We ran r2SCAN+rVV10 on TiSn2PtS8 (Cm) (at 2 GPa) and found that its a-axis length is 22.72 Å, its unit-cell parameter b is 3.557 Å, its cell parameter along the c axis is 6.199 Å, its crystal density is 5.070 g cm⁻³, its mean distance to the closest neighbouring atom is 2.440 Å and its minimum first-shell distance around Pt is 2.389 Å. We ran PET-OMAD-S (machine-learned potential) on PbZnS2 (I-42d, No. 122) and found that its E_form is -0.54 eV per atom. We ran MACE-MPA-0 (machine-learned potential) on TiIrGe (P-62m, No. 189) and found that its bulk modulus B0 is 208 GPa. When HgCdS2 (R3m, No. 160) is calculated with HSE06@PBE, the calculated VBM–CBM gap is 1.08 eV. We ran HSEsol+SOC on CeNi (Cmcm, No. 63) and found that its V/N is 19.2 A^3/atom. When CdGa4Bi4Se (R3m, No. 160) is calculated with AK13, the calculated VBM–CBM gap is 0.00 eV. Experimentally, SbCl5 (P21/c) at ambient pressure has a volume of 27.27 Å³/atom (diffraction). We ran r2SCAN+D3(BJ) on antimony(V) chloride (SbCl5) (P21/c, No. 14) (external pressure of 2 GPa) and found that its V/N is 24.4 A^3/atom. We ran OFR2 on WPd2Au (R-3m, No. 166) and found that its V/N is 15.5 A^3/atom. When UCo5Si3 (P4/mmm, No. 123) (biaxially strained by +0.75% in the (001) plane) is calculated with DFT (r2SCAN) (remark: doubtful: the cell isn't fully relaxed), the V/N is 12.9 A^3/atom. We ran DFT-PBEsol on Ba2PtCu (Amm2, No. 38) and found that its lowest optical-branch frequency at the BZ center (negative for an imaginary mode) is 67.46 cm^-1. In the lab, TiS2 (C2/m) shows a volume of 39.12 Å³/atom (diffraction). We ran DFT (r2SCAN) on cubic titanium(IV) sulfide and found that its V/N is 19.7 A^3/atom. We ran r2SCAN+D3(BJ)-ATM on methyl cyanide (C2H3N) (P21/c, No. 14) (external pressure of 6 GPa) and found that its directionally averaged hole effective mass (harmonic mean) is 2.493 m0. When VAg8 (I4/mmm, No. 139) (constrained to the VPt8 lattice) is calculated with DFT (LDA), the magnetic moment is 0.34 μB per atom. We ran HISS on CaIrNi (Imma, No. 74) (remark: doubtful: the k-mesh, or the interpolation on it, may be too coarse) and found that its density of states within about 0.2 eV of the Fermi energy is 0.349 states/eV per atom. We ran rev-vdW-DF2 on Cs2AsGeH (P21/m, No. 11) and found that its E_form is -0.34 eV per atom. We ran PBEsol+DMFT on Mn2W5 (C2/m, No. 12) (constrained to the V2W5 lattice) and found that its largest lasting magnetic moment of any d shell in the paramagnetic regime is 1.246 μB, its maximum instantaneous local moment of a d shell is 2.300 μB and its quasiparticle mass enhancement 1/Z is 2.021. When LaCuF4 (P4/mmm) is calculated with DFT (r2SCAN) (remark: without LO-TO splitting), the maximum zone-center phonon frequency (no LO-TO splitting) is 387 cm^-1. When YZnPb (P63/mmc, No. 194) is calculated with r2SCAN+SOC, the density of states within about 0.4 eV of the Fermi energy is 0.172 states/eV per atom. When CBr4 (C2/c) at ambient pressure is measured, the volume is 31.88 Å³/atom (diffraction). When monoclinic tetrabromomethane (external pressure of 4 GPa) is calculated with HSE06+D3(BJ), the V/N is 23.4 A^3/atom. When MgPbP2 (I-42d, No. 122) (+1.6% axial strain in the [001] direction) is calculated with DFT (r2SCAN), the average electron effective mass is 0.10 m0. We ran DFT-PBEsol on Ge5Te7 (C2/m, No. 12) and found that its V/N is 26.5 A^3/atom. We ran DFT (LDA) on Co4Pt5Zn (P4/mmm, No. 123) and found that its C13 is 197.0 GPa, its C33 is 357.7 GPa, its C44 is 132.5 GPa, its maximum site-projected spin moment is 1.783 μB, its μ_orb of the most magnetic element is 0.085 μB and its isotropic Poisson ratio (VRH) is 0.303. When Cs2Ba2AsSb (P4mm, No. 99) is calculated with SevenNet-0 (machine-learned potential) (remark: doubtful: it relaxed to a cell whose proportions differ from the given one's by over 8%), the E_form is -0.76 eV per atom. When V3PbC (Cmcm, No. 63) (constrained to the V3GeC lattice) is calculated with DFT-PBEsol, the density of states within about 0.2 eV of the Fermi energy is 0.697 states/eV per atom. When Pb3Mg2Se5 (R-3m, No. 166) (biaxially strained by +2% in the (11-20) plane) is calculated with hybrid DFT (HSE06), the calculated direct gap Eg,dir is 1.168 eV, the strain energy per atom is 5.910 meV atom⁻¹ and the average in-plane stress (tensile positive) is 1.831 GPa. When BaZn2O3 (Immm, No. 71) is calculated with SevenNet-l3i5 (machine-learned potential), the E_form is -1.79 eV per atom. We ran DFT (r2SCAN) on LaCr2AlO6 (R3, No. 146) (remark: not the ground state; doubtful) and found that its directionally averaged hole effective mass (harmonic mean) is 3.720 m0. When C20H28F2O4 (P21/c, No. 14) is calculated with vdW-DF3-opt2, the calculated VBM–CBM gap is 3.88 eV. When Mg3Pt2Al4 (C2/m, No. 12) is calculated with DFT (r2SCAN), the crystal density is 6.218 g cm⁻³, the mean distance to the closest neighbouring atom is 2.600 Å, the a-axis length is 9.682 Å, the unit-cell parameter b is 4.373 Å, the cell parameter along the c axis is 8.323 Å and the lattice parameter β (conventional cell) is 120.1 degrees. When Mo2IrCo5 (Amm2, No. 38) is calculated with DFT (r2SCAN), the magnetic moment is 0.48 μB per atom. When AuAg (I41/amd, No. 141) (initial structure Fddd) is calculated with DFT (r2SCAN), the crystal density is 14.54 g cm⁻³, the mean distance to the closest neighbouring atom is 2.900 Å, the a-axis length is 4.139 Å, the cell parameter along the c axis is 8.129 Å and the shortest Au nearest-neighbor distance is 2.900 Å. When Ag2CuAl5 (Cmmm, No. 65) is calculated with DFT (r2SCAN), the density of states within about 0.2 eV of the Fermi energy is 0.320 states/eV per atom.